Simulation summary

PBEsol+D3(BJ) run on CsAgBr2 (P4/nmm) finished: average volume per atom = 32.1 Å³/atom; vs expt.: CsAgBr2 (Cmcm): volume = 33.86 Å³/atom (diffraction)
GGA-PBEsol run on CSi7 (R3m) finished: average volume per atom = 17.5 Å³/atom